Computed values

Compound, Symmetry, experimental value, Theory, Remark, Result
CsMnI3, P63/mmc, "ordered moment = 3.7 μB (powder, for Mn, neutron diffraction)", r²SCAN, -, largest atomic moment 4.54 μB; magnetisation 0.00 T; lead of parallel spins over the best other order -28 meV per magnetic atom
LiZnMn₂S₄, "I-4, no. 82", -, r²SCAN, -, largest atomic moment 4.00 μB; magnetisation 0.64 T; size of the spin polarisation at Fermi level 100 %; lead of parallel spins over the best other order 9.1 meV per magnetic atom
CoFeO(AsO₄), "C2/c, no. 15", -, PBE+U, -, largest atomic moment 3.86 μB; magnetisation 0.00 T; lead of parallel spins over the best other order -80 meV per magnetic atom
Li₂Ni₃F₁₂, "P312, no. 149", -, r²SCAN, the magnetic order is undecided, largest atomic moment 1.61 μB; magnetisation 0.14 T; lead of parallel spins over the best other order 0.0 meV per magnetic atom
Mn₂OCl₂, "Fdd2, no. 43", -, r²SCAN, -, largest atomic moment 3.98 μB; magnetisation 0.00 T; lead of parallel spins over the best other order -104.5 meV per magnetic atom
NiCoFe₄O₈, "R3m, no. 160", "Co0.5Ni0.5Fe2O4 (cubic spinel, Fd-3m): saturation moment per atom = 0.3471 μB (nanostructure, 10 K, vibrating sample magnetometry)", r2SCAN+U, -, largest atomic moment 3.95 μB; magnetisation 0.71 T; lead of parallel spins over the best other order -152 meV per magnetic atom
Rb2PdVBr6, P4/mmm, -, r²SCAN, -, largest atomic moment 2.44 μB; magnetisation 0.00 T; size of the spin polarisation at Fermi level 0.0 %; lead of parallel spins over the best other order -16 meV per magnetic atom
TiVNi₄Be₂, "P4/mmm, no. 123", -, r²SCAN, -, largest atomic moment 1.40 μB; magnetisation 0.00 T; size of the spin polarisation at Fermi level 0.0 %; lead of parallel spins over the best other order -100 meV per magnetic atom
Sc₂FeBeSi, "C2/m, no. 12", -, r²SCAN, -, largest atomic moment 2.45 μB; magnetisation 0.22 T; size of the spin polarisation at Fermi level 42 %; lead of parallel spins over the best other order 3 meV per magnetic atom
NaFeF3, R-3, "NaFeF3 (Pnma): ordered moment = 4.246 μB (for Fe, 2 K, neutron powder diffraction)", r²SCAN, the magnetic order is undecided, largest atomic moment 3.46 μB; magnetisation 0.73 T; lead of parallel spins over the best other order 0.0 meV per magnetic atom
Mn3Sb2O6, P1, -, r2SCAN+U, -, largest atomic moment 4.14 μB; magnetisation 0.31 T; lead of parallel spins over the best other order -22 meV per magnetic atom
LiCoMoCl₆, "P321, no. 150", -, r2SCAN+U+rVV10, -, largest atomic moment 2.66 μB; magnetisation 0.00 T; lead of parallel spins over the best other order -54 meV per magnetic atom
Gd₃Sc₂Sn₃, "P6₃/mcm, no. 193", -, r²SCAN, -, largest atomic moment 7.28 μB; magnetisation 1.29 T; size of the spin polarisation at Fermi level 58 %; lead of parallel spins over the best other order 17 meV per magnetic atom
Mo₄CrGeB₂, "I4/mcm, no. 140", -, r²SCAN, -, largest atomic moment 1.66 μB; magnetisation 0.00 T; size of the spin polarisation at Fermi level 0.0 %; lead of parallel spins over the best other order -28 meV per magnetic atom
TiMo₂Al, "Fm-3m, no. 225", -, r²SCAN, -, largest atomic moment 0.26 μB; magnetisation 0.18 T; size of the spin polarisation at Fermi level 12 %; lead of parallel spins over the best other order 4 meV per magnetic atom
hexagonal BaCoO₃, -, "ordered moment = 0.53 μB (hexagonal, chains of face-sharing CoO6 octahedra, for Co, neutron powder diffraction)", r2SCAN+U, the magnetic order is undecided, largest atomic moment 0.97 μB; magnetisation 0.18 T; lead of parallel spins over the best other order 0.0 meV per magnetic atom
MnCo₂P₂, "I4/mmm, no. 139", -, r²SCAN, -, largest atomic moment 4.17 μB; magnetisation 0.98 T; size of the spin polarisation at Fermi level 8 %; lead of parallel spins over the best other order 10.4 meV per magnetic atom
Co₃Pt₄Cu, "P4/mmm, no. 123", -, r²SCAN, -, largest atomic moment 2.22 μB; magnetisation 0.83 T; size of the spin polarisation at Fermi level 53 %; lead of parallel spins over the best other order 18 meV per magnetic atom
CuNb₃Se₆, "P-62m, no. 189", -, r2SCAN+rVV10, the magnetic order is undecided, largest atomic moment 0.11 μB; magnetisation 0.03 T; size of the spin polarisation at Fermi level 22 %; lead of parallel spins over the best other order 0.0 meV per magnetic atom
Co₃Fe₂F₁₅, "P-1, no. 2", -, r2SCAN+U, -, largest atomic moment 4.05 μB; magnetisation 0.00 T; lead of parallel spins over the best other order -160 meV per magnetic atom
Ce₂Pd₆Zn₁₁, "R-3m, no. 166", -, GGA-PBE, -, largest atomic moment 0.84 μB; magnetisation 0.07 T; size of the spin polarisation at Fermi level 49 %; lead of parallel spins over the best other order 1 meV per magnetic atom
GdMg8Ag, C2/m, -, r²SCAN, -, largest atomic moment 7.39 μB; magnetisation 0.00 T; size of the spin polarisation at Fermi level 0.0 %; lead of parallel spins over the best other order -7 meV per magnetic atom
Mn₂CrNbO₆, "R3, no. 146", -, r²SCAN, -, largest atomic moment 4.07 μB; magnetisation 0.00 T; lead of parallel spins over the best other order -64 meV per magnetic atom
NaOsO₃, "R-3c, no. 167", "NaOsO3 (perovskite, Pnma): ordered moment = 1 μB (for Os)", r²SCAN, -, largest atomic moment 1.02 μB; magnetisation 0.00 T; lead of parallel spins over the best other order -214 meV per magnetic atom